Calculated properties

At the HISS level, tetragonal CaNi2GeSi (P4/nmm, No. 129) (remark: doubtful) shows a stiffness matrix element C12 of 46.02 GPa. According to DFT-HSE06, VPd5As (P4/mmm) (remark: doubtful: the cell isn't fully relaxed) has an average volume per atom of 15.5 Å³ per atom. According to DFT-PBEsol, orthorhombic ZrRuSi (Pnma, No. 62) has an average volume per atom of 15.8 Å³ per atom. Experimentally, ZrRuSi (P-62m) has a volume of 15.78 Å³/atom (diffraction). At the DFT-PBEsol level, Mo3Cd (Pm-3n) shows an average volume per atom of 15.9 Å³ per atom. At the DFT (LDA) level, CuZr (Cmcm) (remark: doubtful: it includes the strain energy of another functional's geometry) shows a formation enthalpy of -0.16 eV/atom. At the DFT-PBEsol level, tetragonal strontium titanium oxide (SrTiO3) (I4/m, No. 87) shows a unit-cell parameter a of 12.21 angstrom, a lattice parameter c of 3.719 angstrom, a ρ_calc of 4.395 g/cm3, an average nearest-neighbor distance ⟨d_NN⟩ of 1.934 angstrom, a shortest Ti–neighbor distance in the first coordination shell of 1.792 angstrom and a maximum first-shell bond length around titanium of 1.934 angstrom. In experiments on SrTiO3 (perovskite, Pm-3m), the density is 5.12 g/cm³ (from unit-cell volume). According to PET-OMat-S (machine-learned potential), rhombohedral Mg4Be3S6Se (R3m, No. 160) has an arithmetic mean of the Voigt and Reuss shear moduli of 25.93 GPa, an E_VRH of 68.45 GPa, a stiffness matrix element C11 of 100.2 GPa, a stiffness matrix element C12 of 42.20 GPa, a stiffness matrix element C13 of 37.82 GPa and a stiffness matrix element C33 of 138.0 GPa. At the DFT-HSE06 level, cubic Sr2HfPtO6 (Fm-3m, No. 225) (at 10 GPa) shows a calculated min. direct gap of 3.922 eV. At the DFT (LDA) level, rhombohedral YZnPS (R-3m, No. 166) shows a m_h* (harmonic average over directions) of 0.289 m_e. According to MVS, W3MoCu2Co10 (P4/mmm) has a net magnetization of 0.37 μB per atom. According to DFT-HSE06, orthorhombic In4AsSb3 (Fmm2, No. 42) (remark: doubtful: it includes the strain energy of another functional's geometry) has a configurational energy (Pmm2 ordering taken as zero) of -2.686 meV atom⁻¹. According to DFT-PBEsol, monoclinic germanium(IV) sulfide (GeS2) (P2_1/c, No. 14) (remark: doubtful) has a m_h* (harmonic average over directions) of 0.645 m_e. According to DFT-r2SCAN, tetragonal Fe3PdNi12 (P4/mmm, No. 123) (+4.5% shear strain between [001] and [110]) has a calculated energy band gap of 0.00 eV. According to r2SCANh+SOC, cubic PbZrS3 (Pm-3m, No. 221) has a calculated energy band gap of 1.11 eV. At the DFT-HSE06 level, orthorhombic KNp2S6 (Immm, No. 71) shows a largest single-site spin moment (m_max) of 3.253 Bohr magnetons. At the MVS level, C18H12N4 (P-1) shows a calculated min. direct gap of 1.880 eV. According to r2SCAN+rVV10, monoclinic C6H18Si2Po (C2/c, No. 15) has a conduction-band effective mass of 0.47 m_e. According to DFT-HSE06, hexagonal Mg3RuPd2Si3 (P-62m, No. 189) has an electronic density of states near the Fermi level (within about 0.2 eV) of 0.351 states/eV per atom. At the DFT-PBEsol level, tetragonal Ir3Co (I4/mmm, No. 139) shows a net magnetization of 0.30 μB per atom. At the DFT-HSE06 level, trigonal MgYRh2Sn2 (P-3m1, No. 164) (on the lattice of MgYRh2Ge2) shows a calculated energy band gap of 0.00 eV. At the AM05 level, tetragonal YNbSe4 (I4_1/a, No. 88) (at 6 GPa) shows a calculated min. direct gap of 0.324 eV. According to MACE-MPA-0 (machine-learned potential), B1 scandium mononitride (+1% biaxial strain in the (001) plane, other dimensions held) (remark: without LO-TO splitting) has an ω_max(Γ) of 287 cm⁻¹. As measured, ScN (Fm-3m) has a highest zone-centre phonon of 340.7 cm⁻¹ (film, spectroscopic ellipsometry). According to DFT-r2SCAN, hexagonal MgPtGa (P6_3/mmc, No. 194) has an average volume per atom of 16.2 Å³ per atom. According to PBEsol+D3, tetragonal LaGeO2Br (I4mm, No. 107) has a calculated energy band gap of 2.07 eV.